Computed values

PBE run on GaAg2Li (Fm-3m), (110)-oriented surface, film 8.8 angstroms in thickness finished: work function = 3.90 eV
PBEsol run on HfGeSi2O8 (I-4m2) finished: mean electron mass = 0.37 electron masses
PBE run on galena (PbS) (Fm-3m), (110)-oriented surface, film 12.5 angstroms in thickness finished: calculated smallest direct gap = 1.068 eV [expt.: bulk PbS (rocksalt, Fm-3m): smallest direct gap 0.41 eV (300 K, direct)]
HSE06@PBE run on AlN (F-43m), (110)-oriented surface, film 7.7 angstroms in thickness finished: ionization potential = 6.43 eV [expt.: AlN (P63mc): ionisation energy 9.5 eV (air-exposed epitaxial film, unchanged after sputter and anneal, synchrotron ARUPS)]
HSE06 run on rhombohedral graphite (C), neutral vacancy (VC), cell size N_atoms = 32 (remark: doubtful: the moment doesn't fit the electron count, so bands are partly filled on this k-mesh) finished: calculated widest gap near the Fermi level = 0.522 eV, calculated gap between filled and empty levels = 0.000 eV, net spin moment of the cell = 0.750 μB, largest spin moment on one atom = 0.123 μB [expt.: undoped C (phase not stated): band gap 5.47 eV (300 K)]
MACE-MPA-0 (machine-learned potential) run on EuS (Fm-3m) finished: volume = 25.1 Å³ per atom [expt.: volume 26.58 Å³/atom (diffraction)]
PET-OMat-S (machine-learned potential) run on Ru9NbTa2 (Cmmm) finished: bulk modulus = 255 GPa
GLLB-SC run on WSSe (P-3m1) finished: calculated band gap = 1.14 eV [expt.: WSSe (P3m1): optical gap 1.84 eV (film, 1 layer, photoluminescence band centre)]
PBE+D3(BJ) run on BiSbSe2Te (R-3m) finished: energy of formation = -0.25 eV per atom
PBE run on Na3Bi (Fm-3m) (remark: doubtful: it includes the strain energy of another functional's geometry) finished: energy of formation = -0.37 eV per atom [expt.: Na3Bi (hexagonal, P63/mmc): formation enthalpy -45.5 kcal/mol (298 K)]
PW91 run on cubic SrF2 (Fm-3m), (111)-oriented surface, film 10.2 angstroms in thickness (remark: doubtful: it includes the strain energy of another functional's geometry) finished: surface energy = 0.34 J/m² [expt.: surface energy 0.43 J/m² (single crystal, (111) face, cleavage)]
PBE run on Ti2CN (P4/mmm), neutral N-site vacancy (VN), cell size N_atoms = 32 finished: density of states within about 0.4 eV of the Fermi level = 0.306 states/eV per atom
HSE06 run on t-ZrO2, Ta-for-Zr substitution (TaZr), doped with 25% tantalum finished: calculated widest gap near the Fermi level = 3.979 eV, calculated gap between filled and empty levels = 0.842 eV, net spin moment of the cell = 0.983 μB, largest spin moment on one atom = 0.730 μB [expt.: undoped ZrO2 (tetragonal, P42/nmc): band gap 5.8 eV]
optB88-vdW run on FeSb3 (Im-3), neutral antisite Fe on the Sb sublattice (FeSb), cell size N_atoms = 32 finished: density of states within about 0.4 eV of the Fermi level = 0.811 states/eV per atom, spin polarisation near the Fermi level = -46.73 %, net spin moment of the cell = 8.768 μB, largest spin moment on one atom = 2.476 μB
PBEsol run on rock-salt ScN, (001)-oriented surface, film 11.2 angstroms in thickness finished: work function = 3.58 eV
MACE-MPA-0 (machine-learned potential) run on ZrHfN2 (P-6m2) finished: lowest optical phonon at the zone centre (negative if imaginary) = 149.3 cm⁻¹
rev-vdW-DF2 run on SnHfS2Se2 (Pm), nanosheet, 1-layer-thick film (remark: doubtful) finished: work function = 6.27 eV
revPBE+D3(BJ) run on BaPI (Cc), (010)-oriented surface, film 12.7 angstroms in thickness (remark: doubtful: it includes the strain energy of another functional's geometry) finished: surface energy = -0.14 J/m²
PBEsol run on D023 Al3Zr (I4/mmm), (100)-oriented surface, film 6.0 angstroms in thickness finished: surface energy = 1.89 J/m²
PBEsol run on SbTe2I (Pmma), (001)-oriented surface, film 5.7 angstroms in thickness finished: work function = 5.15 eV
PET-MAD-S 1.6 (machine-learned potential) run on PbCsBr3 (I4/mcm), (100)-oriented surface, film 11.9 angstroms in thickness finished: surface energy = 0.13 J/m²
LDA run on InAl3N4 (Pm-3m), neutral N-site vacancy (VN) (next to 6 Al), cell size N_atoms = 32 (remark: doubtful) finished: net spin moment of the cell = 0.000 μB, largest spin moment on one atom = 0.000 μB
PBE+D3 run on CuAu-ordered Ga2SbAs, Zn-for-Ga substitution (ZnGa), 1/16 substitution (remark: doubtful: it includes the strain energy of another functional's geometry) finished: substitution energy = 0.47 eV
PBEsol run on CoFe2 (Fmmm), (100)-oriented surface, film 5.6 angstroms in thickness finished: work function = 4.16 eV
revPBE run on IrRhO4 (Cmmm), neutral O-site vacancy (VO) (next to 1 Ir and 2 Rh), cell size N_atoms = 24 finished: density of states within about 0.4 eV of the Fermi level = 0.556 states/eV per atom
PET-OMat-S (machine-learned potential) run on CoSi2 (I4/mmm), neutral C interstitial (C_i), -1.2% biaxial (001) strain, 24-atom supercell, Si-rich conditions finished: defect formation energy = 3.14 eV
PBE run on ferroelectric NbLiO3, (11-20)-oriented surface, film 7.8 angstroms in thickness finished: surface energy = 1.01 J/m²
HSE06 run on rock-salt PbSe (Fm-3m), (110) surface, 8.8 Å film finished: ionization potential = 5.04 eV
PET-OMat-S (machine-learned potential) run on AlGa5N6 (P31m) finished: energy of formation = -0.68 eV per atom
LAK run on Li2SiGeO5 (Cc) (remark: doubtful: it includes the strain energy of another functional's geometry) finished: energy of mixing from Li2Si2O5 and Li2Ge2O5 in the Ccc2 structure = 5.814 meV/atom
PBEsol run on CdSnSeTe (R3m), (11-20) surface, 8.5 Å film finished: calculated smallest direct gap = 1.007 eV
PBEsol run on CdHg2SeTe2 (P3m1), neutral Hg vacancy (next to 1 Se and 3 Te), 24-atom cell (remark: doubtful: the moment doesn't fit the electron count, so bands are partly filled on this k-mesh) finished: calculated gap between filled and empty levels = 0.000 eV